Simulation summary

galena (PbS) [Fm-3m] / DFT (PBEsol) / shear modulus (Hill average): 33.26 GPa / Young's modulus (Hill average): 84.31 GPa / elastic constant C11: 149.5 GPa / elastic constant C12: 15.96 GPa / elastic constant C44: 20.02 GPa / Poisson's ratio (Hill average): 0.268 [experiment: shear modulus = 31.9 GPa (295 K, Voigt-Reuss-Hill average of measured elastic constants), Young's modulus = 70.2 GPa (300 K, from measured sound speeds, ultrasonic pulse-echo), C11 = 127 GPa (rock salt, 300 K), C12 = 29.8 GPa (cubic), C44 = 23 GPa (300 K), Poisson's ratio = 0.28 (rock salt, ultrasonic sound velocity)]
MoWCoNi [P4/mmm, No. 123], 2 + 2 superlattice / DFT (PBEsol) / shear modulus (Hill average): 123.4 GPa / Young's modulus (Hill average): 322.4 GPa / Poisson's ratio (Hill average): 0.306
Rh2BiSbS2 [P2_1, No. 4], 2 + 2 superlattice / MACE-MPA-0 (machine-learned potential) / shear modulus (Hill average): 56.42 GPa / Young's modulus (Hill average): 145.6 GPa / highest zone-centre vibration of the computed cell: 285.8 cm⁻¹ / Poisson's ratio (Hill average): 0.290 / longitudinal speed of sound in a polycrystal: 4.721 km/s / transverse speed of sound in a polycrystal: 2.567 km/s
CaRhGeN [P4/nmm, No. 129] / PET-OMat-S (machine-learned potential) / shear modulus (Hill average): 45.66 GPa / Young's modulus (Hill average): 119.6 GPa / elastic constant C11: 130.7 GPa / elastic constant C12: 77.78 GPa / elastic constant C13: 84.27 GPa / elastic constant C33: 213.0 GPa
LaAlSe2 [Pm] / PET-OMAD-S (machine-learned potential) / shear modulus (Hill average): 29.74 GPa / Young's modulus (Hill average): 75.68 GPa / highest zone-centre vibration of the computed cell: 306.1 cm⁻¹ / Poisson's ratio (Hill average): 0.272 / longitudinal speed of sound in a polycrystal: 4.130 km/s / transverse speed of sound in a polycrystal: 2.311 km/s
Nb2Ni3 [P4/nmm, No. 129] / MACE-MPA-0 (machine-learned potential) / shear modulus (Hill average): 61.18 GPa / Young's modulus (Hill average): 163.4 GPa / elastic constant C11: 191.8 GPa / elastic constant C12: 161.2 GPa / elastic constant C13: 123.4 GPa / elastic constant C33: 304.1 GPa [experiment: Nb2Ni3 (amorphous): Young's modulus = 125 GPa]
hexagonal yttrium oxide [P-3m1, No. 164] / SevenNet-0 (machine-learned potential) / shear modulus (Hill average): 37.34 GPa / Young's modulus (Hill average): 102.9 GPa / elastic constant C11: 230.8 GPa / elastic constant C12: 137.0 GPa / elastic constant C13: 97.38 GPa / elastic constant C33: 174.3 GPa [experiment: Y2O3 (Ia-3): shear modulus = 67 GPa; Y2O3 (bixbyite, Ia-3): Young's modulus = 175 GPa]
VIr2 [C2/m, No. 12] / PET-OMAD-S (machine-learned potential) / shear modulus (Hill average): 135.4 GPa / Young's modulus (Hill average): 354.5 GPa / highest zone-centre vibration of the computed cell: 293.7 cm⁻¹ / Poisson's ratio (Hill average): 0.309 / longitudinal speed of sound in a polycrystal: 5.254 km/s / transverse speed of sound in a polycrystal: 2.761 km/s
RuBC [Pmm2], 1 + 1 superlattice / MACE-MPA-0 (machine-learned potential) / shear modulus (Hill average): 84.88 GPa / Young's modulus (Hill average): 234.4 GPa / highest zone-centre vibration of the computed cell: 707.7 cm⁻¹ / Poisson's ratio (Hill average): 0.381 / longitudinal speed of sound in a polycrystal: 7.425 km/s / transverse speed of sound in a polycrystal: 3.257 km/s
1T-platinum diselenide / BEEF-vdW (remark: doubtful: it relaxed to a cell whose proportions differ from the given one's by over 8%) / shear modulus (Hill average): 14.68 GPa / Young's modulus (Hill average): 35.72 GPa / elastic constant C11: 125.0 GPa / elastic constant C12: 35.70 GPa / elastic constant C13: 8.23 GPa / elastic constant C33: 2.84 GPa [experiment: PtSe2 (layered, P-3m1): C33 = 31.8 GPa (film, low-frequency Raman and coherent phonon spectroscopy)]
Au2MnRhS4 [P2, No. 3], 1 + 1 superlattice / MACE-MPA-0 (machine-learned potential) / shear modulus (Hill average): 24.67 GPa / Young's modulus (Hill average): 65.42 GPa / highest zone-centre vibration of the computed cell: 345.4 cm⁻¹ / Poisson's ratio (Hill average): 0.326 / longitudinal speed of sound in a polycrystal: 3.565 km/s / transverse speed of sound in a polycrystal: 1.812 km/s
BaSrCaIn2Sb4 [Cm, No. 8], 1 + 1 superlattice / MACE-MPA-0 (machine-learned potential) / shear modulus (Hill average): 11.62 GPa / Young's modulus (Hill average): 30.60 GPa / highest zone-centre vibration of the computed cell: 168.2 cm⁻¹ / Poisson's ratio (Hill average): 0.316 / longitudinal speed of sound in a polycrystal: 2.843 km/s / transverse speed of sound in a polycrystal: 1.473 km/s
InAlSe3 [R3m] / SevenNet-l3i5+D3(BJ) (machine-learned potential) / shear modulus (Hill average): 14.73 GPa / Young's modulus (Hill average): 38.67 GPa / elastic constant C11: 81.27 GPa / elastic constant C12: 33.99 GPa / elastic constant C13: 18.03 GPa / elastic constant C33: 37.38 GPa
GdYIn2Al4 [P4/mmm, No. 123], 1 + 1 superlattice / PET-OMat-S (machine-learned potential) / shear modulus (Hill average): 42.54 GPa / Young's modulus (Hill average): 104.5 GPa / elastic constant C11: 112.2 GPa / elastic constant C12: 47.54 GPa / elastic constant C13: 33.45 GPa / elastic constant C33: 122.3 GPa
3R-tungsten diselenide / rVV10 / shear modulus (Hill average): 32.50 GPa / Young's modulus (Hill average): 80.50 GPa / elastic constant C11: 176.2 GPa / elastic constant C12: 38.47 GPa / elastic constant C13: 16.68 GPa / elastic constant C33: 51.31 GPa [experiment: WSe2 (P63/mmc): Young's modulus = 258.6 GPa (monolayer)]
Fe3AlGe2 [P4/mmm, No. 123] / PET-OMat-S (machine-learned potential) / shear modulus (Hill average): 77.64 GPa / Young's modulus (Hill average): 203.2 GPa / elastic constant C11: 304.7 GPa / elastic constant C12: 114.2 GPa / elastic constant C13: 111.5 GPa / elastic constant C33: 307.7 GPa
SnPbSb2O4ICl [Cm, No. 8], 2 + 2 superlattice / MACE-MPA-0 (machine-learned potential) / shear modulus (Hill average): 15.76 GPa / Young's modulus (Hill average): 40.97 GPa / Poisson's ratio (Hill average): 0.300 / longitudinal speed of sound in a polycrystal: 2.990 km/s / transverse speed of sound in a polycrystal: 1.599 km/s / elastic Debye temperature: 191.4 K
Nb4Pt [R-3m] / PET-MAD-S 1.6 (machine-learned potential) / shear modulus (Hill average): 46.68 GPa / Young's modulus (Hill average): 127.6 GPa / elastic constant C11: 227.2 GPa / elastic constant C12: 135.3 GPa / elastic constant C13: 112.4 GPa / elastic constant C33: 258.5 GPa
ordered CoZnSn0.5Ge0.5 [Cm, No. 8], 2 + 2 superlattice / MACE-MPA-0 (machine-learned potential) / shear modulus (Hill average): 52.91 GPa / Young's modulus (Hill average): 134.9 GPa / Poisson's ratio (Hill average): 0.275 / longitudinal speed of sound in a polycrystal: 4.720 km/s / transverse speed of sound in a polycrystal: 2.629 km/s / elastic Debye temperature: 346.6 K
Lu2NiIrAl4 [C2/m, No. 12], 2 + 2 superlattice / MACE-MPA-0 (machine-learned potential) / shear modulus (Hill average): 52.19 GPa / Young's modulus (Hill average): 134.2 GPa / Poisson's ratio (Hill average): 0.286 / longitudinal speed of sound in a polycrystal: 4.564 km/s / transverse speed of sound in a polycrystal: 2.498 km/s / elastic Debye temperature: 318.9 K
Sc2TeSe [R3m] / PET-OMAD-S (machine-learned potential) / shear modulus (Hill average): 47.50 GPa / Young's modulus (Hill average): 118.3 GPa / elastic constant C11: 129.0 GPa / elastic constant C12: 33.80 GPa / elastic constant C13: 59.86 GPa / elastic constant C33: 137.4 GPa
TaWRh4Ni2 [Cm, No. 8], 2 + 2 superlattice / PET-OMat-S (machine-learned potential) / shear modulus (Hill average): 115.9 GPa / Young's modulus (Hill average): 301.7 GPa / Poisson's ratio (Hill average): 0.302 / longitudinal speed of sound in a polycrystal: 5.518 km/s / transverse speed of sound in a polycrystal: 2.938 km/s / elastic Debye temperature: 407.2 K
BaSrCaSnO [Pmmm], 1 + 1 superlattice / MACE-MPA-0+D3(BJ) (machine-learned potential) / shear modulus (Hill average): 32.84 GPa / Young's modulus (Hill average): 80.25 GPa / highest zone-centre vibration of the computed cell: 233.5 cm⁻¹ / Poisson's ratio (Hill average): 0.222 / longitudinal speed of sound in a polycrystal: 4.336 km/s / transverse speed of sound in a polycrystal: 2.592 km/s
CsGdSe2 [R-3m, No. 166] / MACE-MPA-0+D3(BJ) (machine-learned potential) / shear modulus (Hill average): 23.03 GPa / Young's modulus (Hill average): 56.97 GPa / elastic constant C11: 68.12 GPa / elastic constant C12: 16.98 GPa / elastic constant C13: 21.87 GPa / elastic constant C33: 67.37 GPa